Computed values

cubic Al [Fm-3m]; PBE; volume: 16.5 Å³/atom [observed: volume 16.41 Å³/atom (diffraction)]
LaPd2Si2 [I4/mmm]; PET-OMAD-S (machine-learned potential); volume: 17.7 Å³/atom
hexagonal Ge3As4 [P6_3/m]; PET-OMAD-S (machine-learned potential); volume: 26.0 Å³/atom
monoclinic SiGe7 [Cm], under 1 GPa pressure; Tersoff (force field); volume: 22.0 Å³/atom
tetragonal AgS4I [I4_1/a]; PET-OMat-S (machine-learned potential); volume: 30.2 Å³/atom
monoclinic Al2Ga3InN6 [Cm]; r²SCAN; volume: 11.7 Å³/atom
face-centered cubic Ni, (111)-plane biaxial strain: -1.5%; PBE; volume: 10.8 Å³/atom [observed: unstrained Ni (Fm-3m): volume 10.94 Å³/atom (293 K, diffraction)]
Tb5Mn15B4 [P4/mmm]; PBE; volume: 14.6 Å³/atom
hexagonal W3NbS8 [P-6m2], (0001)-plane biaxial strain: -1.2%; PBE+D3(BJ); volume: 17.3 Å³/atom
TiAg3Al8 [C222]; PBE; volume: 18.4 Å³/atom
tetragonal InAgKCsCl6 [I-4m2]; PET-OMat-S (machine-learned potential); volume: 29.6 Å³/atom
Mn2SnMoO7 [Cm]; MACE-MPA-0 (machine-learned potential) (remark: doubtful: it relaxed to a cell whose proportions differ from the given one's by over 8%); volume: 14.9 Å³/atom
trigonal BeCdSSe [P3m1]; r²SCAN; volume: 21.1 Å³/atom
trigonal AlGa3Y2N6 [P3m1]; PET-OMat-S (machine-learned potential); volume: 11.2 Å³/atom
monoclinic FeCoNa2F6 [C2/m]; CHGNet 0.3.0 (machine-learned potential); volume: 12.2 Å³/atom
orthorhombic Ge2SiC [Pmm2]; PET-MAD-S 1.6 (machine-learned potential); volume: 16.7 Å³/atom
BaSrZr2O6 [Pmm2], -0.75% biaxial strain in the (001) plane; PBE; volume: 14.7 Å³/atom
hexagonal CdS; PBE; volume: 26.2 Å³/atom [observed: volume 25.12 Å³/atom (diffraction)]
orthorhombic MgCaAsI [Pmm2]; r²SCAN; volume: 36.4 Å³/atom
trigonal HfSSe [P-3m1], P-3m1 configuration, 12% heteroatomic pairs; PBE+D3(BJ); volume: 22.8 Å³/atom
RuFeNiAl [F-43m], -0.8% uniaxial strain along [111]; MACE-MPA-0 (machine-learned potential); volume: 12.8 Å³/atom
monoclinic GeSSe [Cc]; PET-OMat-S+D3(BJ) (machine-learned potential) (remark: doubtful: it relaxed to a cell whose proportions differ from the given one's by over 8%); volume: 24.5 Å³/atom
trigonal Tl2CO [P3m1]; PBE; volume: 19.6 Å³/atom
Hf2Se3Te [Cm], Cm order; PBE+D3(BJ); volume: 25.5 Å³/atom
rhombohedral ZnCu6 [R-3m], (0001)-plane biaxial strain: -1.5%; PBEsol; volume: 11.4 Å³/atom
orthorhombic Ga4P3As [Amm2]; PBE; volume: 21.5 Å³/atom
D019 Ti3Sn [P63/mmc]; PET-MAD-S 1.6 (machine-learned potential); volume: 18.0 Å³/atom
trigonal ZrTaCN [P3m1], under uniaxial strain of -1.2% in the [1-100] direction; PET-OMat-S (machine-learned potential); volume: 12.0 Å³/atom
wurtzite ZnS [P63mc]; CHGNet 0.3.0 (machine-learned potential); volume: 20.3 Å³/atom [observed: volume 19.81 Å³/atom (diffraction)]
monoclinic SnCdO3 [C2/m]; MACE-MPA-0+D3(BJ) (machine-learned potential); volume: 14.1 Å³/atom
epsilon-Fe, (0001)-plane biaxial strain: +1.5%; optB88-vdW; volume: 10.4 Å³/atom [observed: unstrained Fe (Im-3m): volume 11.73 Å³/atom (diffraction)]
orthorhombic Al2NiLa [Cmmm]; SevenNet-l3i5 (machine-learned potential); volume: 20.3 Å³/atom